GGA-PBEsol gives rock-salt calcium sulfide an average volume per atom of 22.3 A^3/atom. In the lab, CaS (Fm-3m) shows a volume of 23.03 Å³/atom (diffraction). optB88-vdW predicts that rock-salt lanthanum phosphide in Fm-3m has an average volume per atom of 27.7 A^3/atom. Measurements on it find a volume of 27.34 Å³/atom (diffraction). AM05 predicts that zinc selenide (remark: without LO-TO splitting) has an ω_max(Γ) of 205 1/cm. When it is measured, the highest zone-centre phonon is 207 cm⁻¹ (zincblende, Raman scattering). r2SCAN+rVV10 predicts that YAu3 in Pmmn has a cohesive energy per atom of 4.70 eV per atom.